Formula	Space group	Case	measured	Method	Remark	Highest phonon wavenumber at q = 0 (without LO–TO splitting) [cm^-1]
ordered Mg0.5Hg0.5S	#160	under uniaxial strain of -1.6% in the [11-20] direction	-	PET-MAD-S 1.6 (machine-learned potential)	without LO-TO splitting	334
osbornite (titanium mononitride)	-	-	-	PBEsol	without LO-TO splitting	534
L10 PtPd	-	-	-	BLYP	without LO-TO splitting	172
NaCl-type gallium(III) arsenide	-	-	GaAs (F-43m): highest zone-centre phonon 269 cm⁻¹ (far-infrared ellipsometry)	PBEsol	without LO-TO splitting	127
Hf3Sn2Ge5	#160	-	-	PET-OMAD-S (machine-learned potential)	without LO-TO splitting	225
GaBNP	#156	pressure: 5 GPa	-	PBE	without LO-TO splitting	887
CuAu-ordered In0.5Ga0.5Sb	-	+1.8% shear deformation between [100] and [001]	-	r2SCAN	without LO-TO splitting	202
ordered W0.5Mo0.5O2	#187	(0001)-plane biaxial strain: -3%	-	PBE+D3(BJ)	without LO-TO splitting	764
ordered Sn0.25Ge0.75	#164	(0001)-plane biaxial strain: +4.5%	-	PET-OMAD-S (machine-learned potential)	without LO-TO splitting	251
rhombohedral indium(III) oxide	-	-	highest zone-centre phonon 590 cm⁻¹ (the highest Raman-active mode, of Eg symmetry, at room temperature, by Raman scattering, on a powder)	PBEsol+D3(BJ)	without LO-TO splitting	587
ordered Mg0.25Hg0.25Zn0.5O	#156	-	-	PBE	without LO-TO splitting	557
NiHfGe	#216	-	-	PBEsol	without LO-TO splitting	250